crystal  space group  case  functional  remark  result  experimental value
triclinic Cd2 Mg3 S6 Zn1  P1, #1  -  DFT-PBEsol  -  hole effective mass m_h* harmonically averaged over directions 0.549 m_0; G_VRH 19.72 GPa; Young's modulus (Voigt–Reuss–Hill average) 53.46 GPa; Poisson's ratio ν_H in the Hill approximation 0.355; speed of sound (longitudinal, polycrystalline) 5.087 km s⁻¹  -
tetragonal Ag2 In1 Mg3  P4/mmm, #123  -  DFT-HSE06  doubtful: it relaxed to a cell whose proportions differ from the given one's by over 8%  E_f -0.19 eV per atom  -
hexagonal As1 P2 Ta3  P-6m2, #187  -  PET-OMat-S (machine-learned potential)  -  E_f -0.79 eV per atom  -
NbMo3CN  Imm2  -  DFT-HSE06  -  N(E) within ~0.2 eV of E_F 0.298 states/eV per atom  -
HfTiPtS6  P3m1  -  r²SCAN+rVV10+SOC  -  E_f -1.32 eV per atom  -
B6P5N  P-62m  -  rVV10  -  average volume per atom 16.2 A^3/atom  -
Tl2Ga2S3Te  P3m1  at 1.5 GPa  HISS  -  computed minimum direct band gap 0.931 eV  -
wurtzite indium monoarsenide  P63mc, #186  +0.8% uniaxial strain along [0001]  PET-MAD-S 1.6+D3(BJ) (machine-learned potential)  without LO-TO splitting  highest optical phonon frequency at Γ 213 cm-1  InAs (P63mc): highest zone-centre phonon = 217.2 cm⁻¹ (nanostructure, 78 K, Raman scattering)
rhombohedral Nb1 P2 Zr1  R3m, #160  -  DFT-HSE06  -  N(E) within ~0.2 eV of E_F 0.504 states/eV per atom; ⟨v_F⟩ 4.656 10⁵ m/s  -
tetragonal Ag1 In1 Mg2 Se4  I-42m, #121  -0.75% biaxial strain in the (100) plane  PET-OMat-S (machine-learned potential)  -  min. optical phonon freq. at Γ (imag. as negative) 43.64 cm-1  -
cubic La3 Mg1 N1  Pm-3m, #221  -  MACE-MPA-0 (machine-learned potential)  -  average volume per atom 27.6 A^3/atom  -
tetragonal Be1 Mn1 O4 Zn2  I-42m, #121  -2.4% uniaxial strain along [110], other dimensions held  PET-OMat-S (machine-learned potential)  -  min. optical phonon freq. at Γ (imag. as negative) 141.2 cm-1  -
rhombohedral Ba1 F6 V1  R-3m, #166  -  DFT-PBEsol  -  G_VRH 19.03 GPa; Young's modulus (Voigt–Reuss–Hill average) 51.35 GPa; elastic stiffness coefficient c11 89.26 GPa; elastic stiffness coefficient c12 46.92 GPa; elastic stiffness coefficient c13 31.57 GPa; elastic stiffness coefficient c33 112.1 GPa  -
monoclinic Co2 Cr1 Ta2 V1  C2/m, #12  -  r²SCAN+rVV10  -  N(E) within ~0.2 eV of E_F 1.258 states/eV per atom  -
trigonal Cr1 Ga2 Te4  P-3m1, #164  -  DFT-PBEsol  -  N(E) within ~0.2 eV of E_F 0.381 states/eV per atom; spin polarisation in the vicinity of the Fermi level 52.23 %; maximum local spin moment 3.935 Bohr magnetons  -
Pd3In  Pm-3m  +2% uniaxial strain along [001]  DFT (LDA)  without LO-TO splitting  highest optical phonon frequency at Γ 214 cm-1  -